Calculated properties

According to r2SCAN, hcp nickel has a density of states within about 0.2 eV of the Fermi level of 1.508 states/eV per atom, a mean Fermi velocity of 2.573 10⁵ m/s, a spin polarisation near the Fermi level of -81.25 %, a largest spin moment on one atom of 0.746 μB and an energy relative to the fcc structure of 43.01 meV/atom. Experiment gives Ni (Fm-3m) an ordered moment of 0.6 μB (for Ni, reduced to saturation at 0 K).

At the PBE+D3(BJ) level, copper gallium diselenide (CuGaSe$_{2}$) (No. 194) (-1.5% biaxial strain in the (0001) plane) (remark: doubtful) shows a density of states within about 0.2 eV of the Fermi level of 0.052 states/eV per atom.

According to PBEsol, barium iron niobate (Ba$_{2}$FeNbO$_{6}$) (No. 123) (-0.75% biaxial strain in the (001) plane) has a density of states within about 0.2 eV of the Fermi level of 0.249 states/eV per atom, a spin polarisation near the Fermi level of -46.21 %, a largest spin moment on one atom of 3.256 μB, an energy relative to the unstrained cell of 1.404 meV/atom and a mean in-plane stress, positive in tension of -2.251 GPa.

At the PBE level, V4HfCN4 (R3m) shows a density of states within about 0.2 eV of the Fermi level of 0.665 states/eV per atom.

According to PBE, CdCuO2 (P21/m) has a density of states within about 0.2 eV of the Fermi level of 0.201 states/eV per atom.

According to r2SCAN, silicon-II has a density of states within about 0.2 eV of the Fermi level of 0.331 states/eV per atom and a mean Fermi velocity of 13.09 10⁵ m/s.

At the PBEsol level, ZrAgSi$_{2}$ (No. 129) (+5.4% shear strain between [110] and [001]) shows a density of states within about 0.2 eV of the Fermi level of 0.405 states/eV per atom, an energy relative to the unstrained cell of 12.85 meV/atom and a shear stress of 4.554 GPa.

At the rev-vdW-DF2 level, Nb$_{2}$TiPdSi$_{4}$ (No. 6) shows a density of states within about 0.2 eV of the Fermi level of 0.436 states/eV per atom.

At the PBEsol level, AgSe$_{3}$ (No. 123) shows a density of states within about 0.2 eV of the Fermi level of 0.429 states/eV per atom and a mean Fermi velocity of 10.89 10⁵ m/s.

At the PW91 level, InBAsSb (Pmm2) shows a density of states within about 0.2 eV of the Fermi level of 0.483 states/eV per atom and a mean Fermi velocity of 6.547 10⁵ m/s.

According to r2SCAN, MnFe (No. 129) has a density of states within about 0.2 eV of the Fermi level of 0.873 states/eV per atom, a mean Fermi velocity of 2.495 10⁵ m/s, a spin polarisation near the Fermi level of 46.37 % and a largest spin moment on one atom of 2.485 μB.

According to vdW-DF-cx, TaVSe$_{5}$ (No. 107) has a density of states within about 0.2 eV of the Fermi level of 0.672 states/eV per atom.